First-principles data

r2SCAN predicts that Ta2WC3 (C2/m) (at 5 GPa) has a density of states within about 0.4 eV of the Fermi level of 0.346 states/eV per atom.

WC gives V2PAsS6 (Cm) (remark: doubtful: it includes the strain energy of another functional's geometry) an energy of formation of -0.66 eV/atom.

PBEsol predicts that SrGa2As2 (P21/c) ((001)-plane biaxial strain: -3%) has a lattice constant a of 7.024 Å, a lattice constant b of 9.428 Å, a lattice constant c of 7.587 Å, a density of 5.497 g/cm³, a mean distance to the nearest neighbour of 2.600 Å and a shortest distance from Sr to its first shell of neighbours of 3.101 Å. In the lab, unstrained SrGa2As2 (monoclinic, P2/m) shows a density of 5.175 g/cm³ (200 K, X-ray density).

PBE gives Zr6TiGeO16 (C2) an energy of formation of -3.17 eV/atom.

PBE gives AuSn8Sb (C222) a lattice constant a of 6.668 Å, a lattice constant b of 12.51 Å, a lattice constant c of 6.793 Å, a density of 7.435 g/cm³, a mean distance to the nearest neighbour of 2.950 Å and a shortest distance from Au to its first shell of neighbours of 2.920 Å.

PBE+D3(BJ) gives AlB3P4 (Pmm2) a volume of 16.8 Å³/atom.

PBE predicts that Al5PAs3Sb (Imm2) has a lattice constant a of 4.093 Å, a lattice constant b of 4.094 Å, a lattice constant c of 28.89 Å, a density of 3.516 g/cm³, a mean distance to the nearest neighbour of 2.486 Å and a shortest distance from P to its first shell of neighbours of 2.430 Å.

PBEsol predicts that Sn2TiSiO8 (I-4m2) has a lowest optical phonon at the zone centre (negative if imaginary) of 73.76 cm⁻¹.

PBE predicts that Ag2CoSn (Fm-3m) has a net moment of 0.36 μB/atom.

HSE06@PBE gives alpha-quartz SiO2 a computed band gap of 7.54 eV. As measured, SiO2 (P3221) has a band gap of 9.0 eV (quartz, approximate).

optB88-vdW predicts that SnCd3Se2Te2 (P4mm) (remark: doubtful: it includes the strain energy of another functional's geometry) has an energy of formation of -0.38 eV/atom.

PBEsol+D3(BJ) predicts that GaAlO3 (R3) (remark: doubtful: it includes the strain energy of another functional's geometry) has an energy relative to the R32 order of -0.604 meV/atom.

PET-OMat-S (machine-learned potential) predicts that WPt6Al6 (Cm) (remark: without LO-TO splitting) has a top optical phonon of 408 cm-1.

MACE-MPA-0 (machine-learned potential) gives InAuO (Cmme) a lowest optical phonon at the zone centre (negative if imaginary) of -49.23 cm⁻¹.

PBEsol gives W3Re (Immm) (-0.8% axial strain in the [010] direction) a volume of 15.4 Å³/atom.

PET-OMat-S (machine-learned potential) gives PbCdSe2 (P3m1) an elastic constant C11 of 43.18 GPa, an elastic constant C12 of 25.11 GPa, an elastic constant C13 of 27.16 GPa, an elastic constant C33 of 49.42 GPa and an elastic constant C44 of -3.85 GPa.

PBEsol predicts that Cs2Sn2Cl3Br3 (P4mm) has a lattice constant a of 5.653 Å, a lattice constant c of 11.36 Å, a density of 3.883 g/cm³ and a mean distance to the nearest neighbour of 2.997 Å.

PBE gives cubic RbZnF3 ((110)-plane biaxial strain: +2%) an energy relative to the unstrained cell of 3.744 meV/atom and a mean in-plane stress, positive in tension of 2.312 GPa.

PBEsol predicts that NaLiS2 (P3m1) ((0001)-plane biaxial strain: +0.75%) has a lattice constant a of 4.256 Å, a lattice constant c of 9.807 Å, a density of 2.030 g/cm³, a mean distance to the nearest neighbour of 2.454 Å, a shortest distance from Li to its first shell of neighbours of 2.668 Å and a longest distance from Li to its first shell of neighbours of 2.766 Å.

PET-OMat-S (machine-learned potential) gives In3Ga3P2As4 (Cm) (remark: without LO-TO splitting) a top optical phonon of 325 cm-1.

r2SCAN gives AlAs a computed smallest direct gap of 2.631 eV. Measurements on it find a smallest direct gap of 3.03 eV (zincblende, 300 K, excitonic gap, high impurity content, photoluminescence).

r²SCAN+rVV10 gives Al2B4N5P (Cm) an energy of formation of -0.86 eV/atom.

LDA gives WSSe (P-6m2) a computed band gap of 0.83 eV. In the lab, WSSe (P3m1) shows an optical gap of 1.9 eV (film, 1 layer, 0 K, photoluminescence).

LDA predicts that Ge2Ga2S5 (P-3m1) has a volume of 18.2 Å³/atom.